First-principles data

rhombohedral Lu6MoO12 (#148), -3% uniaxial deformation along [0001]; r2SCAN meta-GGA; lattice constant a: 9.692 Å; lattice constant c: 8.863 Å; density: 9.243 g/cm³; mean distance to the nearest neighbour: 2.069 Å; shortest distance from Mo to its first shell of neighbours: 1.929 Å; longest distance from Mo to its first shell of neighbours: 1.929 Å [observed: unstrained Lu6MoO12 (R-3): a = 9.594, c = 9.127 Å (powder X-ray diffraction)]
AtIBr2 (#36); r2SCAN+D4; hole mass (harmonic mean over directions): 1.709 m_e